Calculated properties

Measurements on MnPd3 (I4/mmm) find a = 3.913, c = 15.496 Å (diffraction).
Q: What does DFT-PBEsol give for D023 MnPd3 (space group I4/mmm) (remark: not the ground state)?
A: The lattice constant a is 3.868 Å, the unit-cell parameter c is 15.38 Å, the theoretical density is 10.81 g/cc and the average nearest-neighbor distance is 2.719 Å.

Task: estimate the DFT-r2SCAN result for Mn4GaGe3 (space group R3).
Answer: near-Fermi-level density of states (DOS, window half-width ≈ 0.2 eV) 0.394 states/eV per atom, spin polarisation of the electronic states near the Fermi level -52.77 % and maximum spin magnetic moment on a single atom 2.614 Bohr magnetons

Task: estimate the DFT-PBEsol result for Fe2Co4AlGa (space group P4/nmm).
Answer: formation energy per atom -0.30 eV per atom

Task: estimate the optB86b-vdW result for Lu3O (space group P63/mcm).
Answer: computed energy band gap 0.00 eV